Computed values

r2SCAN+D3(BJ) run on B₅P₂AsBi₂ (C2, no. 5), at p = 20 GPa finished: theoretical smallest direct gap = 1.709 eV
r2SCAN run on ZnHgMg₂S₄ (R3m, no. 160) finished: energy of formation = -1.12 eV per atom
r2SCAN run on GaIn₂P₂As (I4̄m2, no. 119), (001) plane strained biaxially by +3% finished: strain normal to the (001) plane = -3.097 %
PBEsol run on Ga₄Co₃Fe (P4/mmm, no. 123) finished: lowest optical phonon at the zone centre (negative if imaginary) = 100.4 cm⁻¹
PET-MAD-S 1.6+D3(BJ) (machine-learned potential) run on AgYSrSSe₂ (Cmcm, no. 63) (remark: without LO-TO splitting) finished: top optical phonon = 256 cm⁻¹
PBEsol+SOC run on AgMgLa (I4/mmm, no. 139) finished: density of states within about 0.2 eV of the Fermi level = 1.002 states/eV per atom
B1WC run on Li₃PO₄ (trilithium phosphate) (P4̄3m, no. 215) finished: volume = 15.3 Å³ per atom [measured: Li3PO4 (Pnma): volume = 9.85 Å³/atom (diffraction)]
PET-OMAD-S (machine-learned potential) run on InScSe₂ (R3̄m, no. 166) finished: volume = 24.2 Å³ per atom
r2SCAN+D3(BJ) run on In₂Sn₅TiO₂ (I4/mmm, no. 139) finished: energy of formation = -0.35 eV per atom
r2SCAN+SOC run on TaN (tantalum mononitride) (Pm3̄m, no. 221), lattice parameters set to WN values finished: density of states within about 0.2 eV of the Fermi level = 0.651 states/eV per atom
RS-DDH run on CdSiP₂ (cadmium silicon phosphide) (I4̄2d, no. 122), +3.6% uniaxial deformation along [110], cell otherwise fixed finished: theoretical band gap = 1.84 eV [measured: unstrained CdSiP2 (chalcopyrite, I-42d): band gap = 2.2 eV (298 K)]
PET-OMAD-S (machine-learned potential) run on MgHgCdS3 (Imm2) finished: shear modulus (Hill average) = 15.97 GPa, Young's modulus (Hill average) = 43.87 GPa, Poisson's ratio (Hill average) = 0.374, longitudinal speed of sound in a polycrystal = 3.990 km/s, transverse speed of sound in a polycrystal = 1.792 km/s, elastic Debye temperature = 208.2 K
M06-2X run on Hg3SSe2 (P3m1), on the lattice of Cd3SSe2 finished: theoretical band gap = 2.47 eV
HSE06 run on NaCsSeF₆ (P312, no. 149), (0001) plane strained biaxially by +1% finished: theoretical smallest direct gap = 5.837 eV
PBEsol run on Mn₆Se₄TeS (Cm, no. 8) finished: net moment = 2.41 μB per atom
r2SCAN run on ZrPtGe2 (P4/nmm) finished: density of states within about 0.2 eV of the Fermi level = 0.482 states/eV per atom
r2SCAN+D3(BJ)-ATM run on SrCu3S3O (Pm) finished: density of states within about 0.4 eV of the Fermi level = 0.311 states/eV per atom
PET-OMAD-S (machine-learned potential) run on Cd3Hg3Se2Te3S (Cm) finished: shear modulus (Hill average) = 13.10 GPa, Young's modulus (Hill average) = 35.86 GPa, highest zone-centre vibration of the computed cell = 234.0 cm⁻¹, energy of mixing from Cd3Hg3Se2Te4 and Cd3Hg3Se2S4 in the Cm structure = 9.695 meV/atom, Poisson's ratio (Hill average) = 0.369, longitudinal speed of sound in a polycrystal = 3.042 km/s
HSE06 run on Ba4CaTe5 (I4/mmm) finished: lattice constant a = 4.914 Å, lattice constant c = 34.52 Å, density = 4.890 g/cm³, mean distance to the nearest neighbour = 3.377 Å, shortest distance from Te to its first shell of neighbours = 3.259 Å, longest distance from Te to its first shell of neighbours = 3.580 Å
PBEsol run on Li₃N (lithium nitride) (Pm3̄m, no. 221), uniaxially strained by -1.5% along [001] finished: density = 1.022 g/cm³, mean distance to the nearest neighbour = 1.914 Å, shortest distance from Li to its first shell of neighbours = 1.899 Å, longest distance from Li to its first shell of neighbours = 1.930 Å, mean transverse strain = 0.075 % [measured: unstrained Li3N (phase not stated): density = 1.27 g/cm³ (hexagonal)]
r2SCAN+D3(BJ) run on Au₂MgF₈ (C2/m, no. 12), (001) plane strained biaxially by -1.5% finished: energy relative to the unstrained cell = 2.868 meV/atom, mean in-plane stress, positive in tension = -2.328 GPa
PBEsol run on MgSr₂TeO₆ (C2/m, no. 12) finished: lowest optical phonon at the zone centre (negative if imaginary) = 50.32 cm⁻¹
r2SCAN run on AlInNi₂Pt₂Ti₂ (P4̄m2, no. 115), at p = 9 GPa finished: density of states within about 0.2 eV of the Fermi level = 0.741 states/eV per atom
r2SCAN run on SrBaSe₂O₆ (R3̄, no. 148) finished: lowest optical phonon at the zone centre (negative if imaginary) = 71.10 cm⁻¹, mean electronic relative permittivity = 3.015, long-wavelength refractive index (mean over directions) = 1.736, birefringence (extraordinary less ordinary index) = -0.135
r2SCAN run on Ni₂Y₂Si (Immm, no. 71) finished: electron-phonon coupling constant λ = 0.516, electrons' mean free path at 300 K = 3.259 nm
PBEsol run on Li₃SbSe₃S (Cm, no. 8) finished: mean electronic relative permittivity = 5.763, long-wavelength refractive index (mean over directions) = 2.401
PBEsol run on AuKTe (F4̄3m, no. 216) finished: density = 7.113 g/cm³, mean distance to the nearest neighbour = 3.021 Å, lattice constant a = 6.977 Å, mean distance from the K site to its 4 nearest neighbours = 3.021 Å
r2SCAN run on ZnHg₃S₃Se (Pm, no. 6) finished: volume = 25.0 Å³ per atom
HSE06 run on NbTiP₂ (P3̄m1, no. 164) finished: theoretical band gap = 0.00 eV
PET-OMAD-S+D3(BJ) (machine-learned potential) run on BeZn2CdSe4 (P-42m) finished: bulk modulus = 67 GPa
HSE06 run on Al₂B₃N₅ (I4̄m2, no. 119), at p = 10 GPa finished: volume = 7.3 Å³ per atom
r2SCAN run on Ba₂N₂Cl (C2/c, no. 15) finished: energy of formation = -1.44 eV per atom